PET-MAD-S 1.6 (machine-learned potential) gives Co3Si (space group P6_3/mmc, #194) (remark: without LO-TO splitting) a top zone-centre optical mode of 386 cm-1.

DFT (r2SCAN) gives CsHS (space group P2_1/m, #11) (under biaxial strain of +1% in the (010) plane) (remark: without LO-TO splitting) a top zone-centre optical mode of 2660 cm-1.

HISS gives SnScMg2 (space group P4/mmm, #123) (remark: without LO-TO splitting) a top zone-centre optical mode of 278 cm-1.

DFT (PBEsol) gives SnGe2 (space group P-3m1, #164) (remark: without LO-TO splitting) a top zone-centre optical mode of 262 cm-1.

hybrid DFT (HSE06) gives ZnPtC4N4 (space group P4_2/mcm, #132) (remark: without LO-TO splitting) a top zone-centre optical mode of 2338 cm-1.

r2SCAN+D3(BJ) predicts that SrZrP2O8 (space group C2/m) (remark: without LO-TO splitting) has a top zone-centre optical mode of 1209 cm-1.

PET-OMat-S (machine-learned potential) gives Ti2Pd2Zn2InAl (space group P-4m2) (remark: without LO-TO splitting) a top zone-centre optical mode of 278 cm-1.

DFT (r2SCAN) gives CaAg4Sb2 (space group R-3m, #166) (remark: without LO-TO splitting) a top zone-centre optical mode of 162 cm-1.

hybrid DFT (HSE06) gives Zn3Pt (space group P6_3/mmc, #194) (remark: without LO-TO splitting) a top zone-centre optical mode of 206 cm-1.

DFT (PBEsol) predicts that PdPt5Ag2 (space group Immm) (-1.6% uniaxial strain along [001]) (remark: without LO-TO splitting) has a top zone-centre optical mode of 223 cm-1.

HISS predicts that AlZnRh2 (space group Fm-3m, #225) (uniaxial strain ε = -1% along [001]) (remark: without LO-TO splitting) has a top zone-centre optical mode of 311 cm-1.

DFT (PBEsol) gives TiSi3O8 (space group Pmmm) (remark: without LO-TO splitting) a top zone-centre optical mode of 918 cm-1.

SOGGA gives Ca6Mg2C (space group Fm-3m) (remark: without LO-TO splitting) a top zone-centre optical mode of 388 cm-1.

r2SCAN+D4 gives Ba2Lu2O5 (space group P4/mmm) (+3% biaxial strain in the (001) plane, other dimensions held) (remark: without LO-TO splitting) a top zone-centre optical mode of 721 cm-1.

DFT (r2SCAN) predicts that Hf2SiC (space group P63/mmc) (on the lattice of Hf2SiN) (remark: without LO-TO splitting) has a top zone-centre optical mode of 613 cm-1.

hybrid DFT (HSE06) predicts that BeMg2Se3 (space group Cc, #9) (remark: without LO-TO splitting) has a top zone-centre optical mode of 473 cm-1.

DFT (PBEsol) gives AgSbSe2 (space group Pnma, #62) (remark: without LO-TO splitting) a top zone-centre optical mode of 212 cm-1.

DFT (r2SCAN) gives SnCd2SiAs4 (space group I-42m, #121) (remark: without LO-TO splitting) a top zone-centre optical mode of 390 cm-1.

hybrid DFT (HSE06) predicts that SiO2 (space group P6_322, #182) (remark: without LO-TO splitting) has a top zone-centre optical mode of 1271 cm-1. Experiment gives SiO2 (rutile (stishovite), P42/mnm) a highest zone-centre phonon of 967 cm⁻¹ (Raman scattering).

DFT (PBEsol) gives NiPtAl2 (space group Fm-3m) (remark: without LO-TO splitting) a top zone-centre optical mode of 320 cm-1.

PET-OMAD-S (machine-learned potential) predicts that RhYH6 (space group R-3m, #166) (remark: without LO-TO splitting) has a top zone-centre optical mode of 2045 cm-1.

DFT (r2SCAN) gives Sc2YN3 (space group Pmmn) (remark: without LO-TO splitting) a top zone-centre optical mode of 642 cm-1.

DFT (PBEsol) gives BaHBrCl (space group Pm) (at 4 GPa) (remark: without LO-TO splitting) a top zone-centre optical mode of 4122 cm-1.

SevenNet-l3i5 (machine-learned potential) gives WGe (space group P2_13, #198) (uniaxial strain ∥ [111]: -4.5%, transverse dimensions constant) (remark: without LO-TO splitting) a top zone-centre optical mode of 266 cm-1.